Computed values

HSEsol run on AgAlSe2 (P-4m2), -1.5% biaxial strain in the (001) plane finished: calculated Eg (direct) = 1.766 eV, median energy of optical transitions = 6.408 eV [experimental value: unstrained AgAlSe2 (chalcopyrite, I-42d): band gap = 2.55 eV]
WC run on PtNi4 (I4/m), +2.4% biaxial strain in the (001) plane finished: density of states within about 0.2 eV of the Fermi energy = 1.526 states/eV per atom, spin polarization near EF = -72.86 %, maximum local spin moment = 0.667 Bohr magnetons
HSE06 run on CaV2O6 (P-31m) finished: calculated Eg (direct) = 3.236 eV
PBEsol run on Nb7Cr (I4/mmm) finished: lowest Γ-point phonon frequency excluding acoustic modes (imaginary reported as negative) = 110.3 1/cm
HSE06 run on In₃Sb₂As (I4/mmm), uniaxial [110] strain of -0.8% finished: calculated bandgap = 0.0 eV
MACE-MPA-0 (machine-learned potential) run on AgCo₂ (I4/mcm) finished: heat of formation = 0.7 eV/atom
HSE06 run on RuScSrBaO₆ (F4̄3m) (remark: not the ground state) finished: total magnetic moment per atom = 0.3 μ_B/atom
optB88-vdW run on CdPtVLi (F4̄3m) finished: lowest Γ-point phonon frequency excluding acoustic modes (imaginary reported as negative) = 155.8 1/cm
r²SCAN run on In₄TlI₅ (R3̄m) finished: K0 = 16 GPa
r2SCAN+rVV10 run on Al₄Mo₃ (I4/mmm) finished: density of states within about 0.2 eV of the Fermi energy = 0.615 states/eV per atom
v2-sregTM run on Cd2HgS3 (I4/mmm) finished: calculated bandgap = 0.0 eV
PET-OMAD-S (machine-learned potential) run on Au₂PtMg₃ (P4/mmm) finished: lowest Γ-point phonon frequency excluding acoustic modes (imaginary reported as negative) = 59.82 1/cm
TM run on NiRe₅ (P4/mmm) finished: density of states within about 0.2 eV of the Fermi energy = 1.008 states/eV per atom
PET-MAD-S 1.6 (machine-learned potential) run on InSbF₆ (C2/m) finished: mean atomic volume = 17 Å^3/atom
HSE06 run on GaAlFe₄La₄ (C2) (remark: doubtful) finished: heat of formation = -0.1 eV/atom
PET-OMat-S (machine-learned potential) run on MnFeSe₃ (P2₁/m) finished: shear modulus (VRH average) = 27.60 GPa, E_Hill = 69.09 GPa, Poisson's ratio (Hill) = 0.252, speed of sound (longitudinal, polycrystalline) = 3.666 km s⁻¹, polycrystalline shear wave velocity = 2.112 km s⁻¹, ΘD (elastic) = 263.2 K
WC run on In₈Zn (I4/mmm), under an applied pressure of 2 GPa finished: density of states within about 0.2 eV of the Fermi energy = 0.429 states/eV per atom
vdW-DF3-opt1 run on Pt₄Ru₅ (I4/mmm), uniaxial [110] strain of +3% finished: calculated bandgap = 0.0 eV
PBEsol run on NiUSr₂O₆ (Fm3̄m) (remark: without LO-TO splitting) finished: ω_max(Γ) = 742 1/cm
PBEsol run on La2AsSb (Fd-3m) finished: crystal density = 6.367 g/cc, average distance from each atom to its closest neighbor = 3.109 Å, unit-cell parameter a = 12.56 Å
rev-vdW-DF2 run on PdSiSe3 (C2/m), -1% uniaxial strain along [100] finished: calculated bandgap = 0.8 eV
PBEsol run on Li₂O (Pnma), under an applied pressure of 16 GPa finished: mean atomic volume = 7 Å^3/atom [experimental value: Li2O (Fm-3m) at ambient pressure: volume = 8.19 Å³/atom (diffraction)]
HSE06 run on BeCaO2 (I-42d), +0.5% biaxial strain in the (001) plane finished: out-of-plane strain normal to (001) = -0.759 %
r²SCAN run on PtCoO₄ (I4₁md), ↑↓↑↓ spin stacking of (001) planes finished: unit-cell parameter a = 6.241 Å, unit-cell edge length c = 6.015 Å, crystal density = 9.016 g/cc, average distance from each atom to its closest neighbor = 1.889 Å